Computed values

We ran LAK on a Hf_Zr center in zirconium carbosulfide MAX phase (Hf doping level: 25%) and found that its density of electronic states g(E) within roughly 0.4 eV on either side of the Fermi level is 0.232 states/eV per atom. When a nanosheet of molybdenum ditelluride is calculated with r²SCAN, the electron affinity (EA) is 3.93 eV. When monoclinic Ga5As4Sb (No. 8) is calculated with GGA-PBE, the shortest interatomic distance is 2.493 angstrom. We ran WC on the (110) face of zincblende gallium bismuthide (6.8 Å slab) and found that its surface energy σ is 0.44 J/m2. When Si substituting for P (next to 1 Ga and 3 In) in In3Ga3P2As4 (Pm) (1 in 4) is calculated with GGA-PBEsol, the lattice parameter along the a axis is 7.063 angstrom, the unit-cell edge length b is 4.108 angstrom, the lattice constant c is 10.16 angstrom, the ⟨d_NN⟩ (dopant site, 4-fold coordination) is 2.497 angstrom and the relative change in volume per atom is 0.445 %. We ran LDA on a P_Se center in gray selenium (1 in every 27 substituted) (remark: doubtful: it relaxed to a cell whose proportions differ from the given one's by over 8%) and found that its theoretical energy separation between the highest filled and lowest empty states is 0.000 eV. We ran LDA on a neutral B vacancy in w-BN (P63mc) (under +2.4% of biaxial strain in the (0001) plane, 48-atom cell) and found that its total spin moment per cell is 3 μB and its maximum site-projected spin moment is 0.497 μB. When the (100) face of tetragonal BaClBr (No. 129) (7.4 Å slab) is calculated with SCAN, the electron affinity (EA) is 2.16 eV. When hexagonal barium sulphide (No. 194) is calculated with r²SCAN, the atomic volume is 33.2 Å³ per atom. As measured, BaS (Fm-3m) has a volume of 32.58 Å³/atom (diffraction). When the (100) surface of TiNiSi2 (Pmn21) (7.6 Å film) is calculated with GGA-PBEsol, the mean nearest-neighbour (NN) spacing is 2.379 angstrom, the vertical distance between the film's topmost and bottommost nuclei is 5.942 angstrom and the shortest interatomic distance is 2.291 angstrom. We ran LDA on a nanosheet of rhombohedral nickel(II) bromide (No. 166) (number of layers: 1) and found that its theoretical bandgap is 0.43 eV. In experiments on NiBr2 (R-3m), the band gap is 3.4 eV (film, 1 layer, 6 K, constant-current STS). When the (001) face of NaCl-type barium monoxide (8.4 Å slab) is calculated with PW91, the electron affinity (EA) is 0.83 eV. Experiment gives BaO (Fm-3m) an electron affinity of 1.3 eV.